First-principles data

compound, symmetry, case, experiment, functional, remark, result
Mo2NbRu2Cu, P4mm, -, -, DFT (PBEsol), doubtful, "Drude plasma energy (along c) 4.870 eV; resistivity times mean free path, ρλ (along c) 13.82 10⁻¹⁶ Ω m²"
V5Ta, P-3m1, -, -, DFT (PBEsol), doubtful, Drude plasma energy (along c) 6.676 eV
CoPdO2 delafossite, -, +0.5% uniaxial strain along [0001], "CoPdO2 (R-3m): plasma energy = 0.285 eV (along c, at room temperature, from a fit to reflectance spectra, on a single crystal)", DFT (r2SCAN), doubtful: two programs disagree under PBEsol, "Drude plasma energy (along c) 0.268 eV; resistivity times mean free path, ρλ (along c) 4474 10⁻¹⁶ Ω m²"
CuNiSrSi, R3m, -, -, DFT (PBEsol), doubtful, "Drude plasma energy (along c) 2.033 eV; resistivity times mean free path, ρλ (along c) 57.78 10⁻¹⁶ Ω m²"
CdAu2Sr, R-3m, on the lattice of SrAu2In, -, DFT (r2SCAN), doubtful, "Drude plasma energy (along c) 3.669 eV; resistivity times mean free path, ρλ (along c) 30.19 10⁻¹⁶ Ω m²"
BaZnSi3, I4mm, -, -, DFT (PBEsol), doubtful, "Drude plasma energy (along c) 2.442 eV; resistivity times mean free path, ρλ (along c) 52.36 10⁻¹⁶ Ω m²"
RuCoNiAl3, P4mm, -1% biaxial strain in the (001) plane, -, DFT (r2SCAN), doubtful, Drude plasma energy (along c) 3.448 eV
GaZnPdRh, P4mm, -, -, BEEF-vdW, doubtful, Drude plasma energy (along c) 4.442 eV
AgZr4Hf, P4/mmm, -, -, DFT (r2SCAN), doubtful, Drude plasma energy (along c) 2.674 eV
infinite-layer SrCuO2, P4/mmm, -, -, DFT (PBEsol), doubtful, Drude plasma energy (along c) 0.411 eV
PtAuAg2, P-6m2, -, -, DFT (r2SCAN), doubtful, Drude plasma energy (along c) 6.227 eV
Ca2PdAuP2, P-6m2, -, -, DFT (PBEsol), doubtful: two programs disagree under PBEsol, "Drude plasma energy (along c) 0.262 eV; resistivity times mean free path, ρλ (along c) 2392 10⁻¹⁶ Ω m²"
SnTi3, I4/mmm, -, -, DFT (PBEsol), doubtful, "Drude plasma energy (along c) 2.990 eV; resistivity times mean free path, ρλ (along c) 13.56 10⁻¹⁶ Ω m²"
BaRhIrGa2, I-4m2, -, -, DFT (r2SCAN), doubtful, "Drude plasma energy (along c) 1.953 eV; resistivity times mean free path, ρλ (along c) 51.04 10⁻¹⁶ Ω m²"
BaSrPtGe, R3m, -, -, DFT (r2SCAN), doubtful: two programs disagree under PBEsol, "Drude plasma energy (along c) 0.591 eV; resistivity times mean free path, ρλ (along c) 280.9 10⁻¹⁶ Ω m²"
IrPtSn4, P4/mmm, -, -, DFT (r2SCAN), doubtful, Drude plasma energy (along c) 4.807 eV